DFT results

In experiments on SrTiO3 (Pm-3m), the electron mass is 1.8 mₑ (roughly, a density-of-states mass, at light doping, below 9 K, from the electronic specific heat, on Nb-doped single crystals). According to r²SCAN, cubic SrTiO3 in Pm-3m has an electron effective mass of 0.62 m0. According to PBEsol, MgSO4 in Cmcm (-1.5% biaxial strain in the (001) plane, other dimensions held) has an electron effective mass of 0.50 m0. According to PBEsol, HfO2 in P4_2/nmc, no. 137 (biaxially strained by +1.5% in the (001) plane) (remark: doubtful) has an electron effective mass of 0.73 m0. According to rev-vdW-DF2, ordered In0.25Ga0.75S in P3m1, no. 156 (biaxially strained by +1% in the (0001) plane) has an electron effective mass of 0.16 m0.